DFT results

| Compound | Space group | Case | Theory | Remark | Result | observed |
|---|---|---|---|---|---|---|
| hexagonal Zr$_3$RhCu$_2$Al$_3$ | P-62m | - | DFT (PBEsol) | - | bulk modulus 141 GPa | - |
| orthorhombic Mg$_2$CdPd$_3$Zn$_2$ | Immm | - | mBEEF | - | density of states within about 0.4 eV of the Fermi level 0.245 states/eV per atom | - |
| rhombohedral Li$_2$TaBiO$_6$ | R3 | under biaxial strain of +1.5% in the (0001) plane, other dimensions fixed | DFT (r2SCAN) | without LO-TO splitting | highest zone-center phonon frequency 776 cm⁻¹ | - |
| tetragonal Sc$_3$CoIn$_2$ | P4/mmm | - | DFT (PBEsol) | - | transverse speed of sound in a polycrystal 2.552 km/s; elastic Debye temperature 316.4 K | - |
| GaAlN2 | R-3m | at 8 GPa | DFT (PBEsol) | - | volume 8.6 Å³ per atom | - |
| cubic NbV$_2$ | Fd-3m | - | hybrid DFT (HSE06) | - | volume 14.8 Å³ per atom | - |
| orthorhombic SbAu$_3$ | Pmmn | - | PET-OMat-S (machine-learned potential) | without LO-TO splitting | highest zone-center phonon frequency 127 cm⁻¹ | - |
| tetragonal Ir$_3$Ga | I4/mcm | - | DFT (PBEsol) | - | formation energy -0.10 eV per atom | - |
| trigonal HfTiVN$_3$ | P3m1 | biaxially strained by +0.8% in the (0001) plane | DFT (r2SCAN) | - | strain normal to the (0001) plane -0.703 % | - |
| trigonal InGaBP$_3$ | P3m1 | ε_[0001] = -1%, uniaxial | DFT (PBEsol) | - | mean transverse strain 0.259 % | - |
| trigonal Sc$_2$InAlN$_4$ | P3m1 | external pressure of 4 GPa | DFT (r2SCAN) | doubtful: the cell's symmetry or starting geometry may have kept it from a lower structure | calculated band gap 2.21 eV | - |
| rhombohedral K$_4$CdAs$_2$ | R-3m | external pressure of 4 GPa | DFT (r2SCAN) | - | lattice constant a 5.440 Å; lattice constant c 26.56 Å; density 3.063 g/cm³; mean distance to the nearest neighbour 2.869 Å; shortest distance from Cd to its first shell of neighbours 2.435 Å; longest distance from Cd to its first shell of neighbours 2.435 Å | K4CdAs2 (R-3m) at ambient pressure: a = 5.797, c = 27.724 Å (diffraction) |
| tetragonal AgZnPO$_4$ | I-4 | - | revM06 | - | calculated band gap 5.80 eV | - |
| tetragonal CaGaAlTe$_4$ | P4/nbm | - | DFT (PBEsol) | - | volume 30.0 Å³ per atom | - |
| 3R-CuInO$_2$ | - | ε_[0001] = +1%, uniaxial | mBJ | - | calculated smallest direct gap 1.554 eV | - |
| rhombohedral CoI$_3$ | R-3 | external pressure of 4.5 GPa | hybrid DFT (HSE06) | - | calculated smallest direct gap 1.583 eV | - |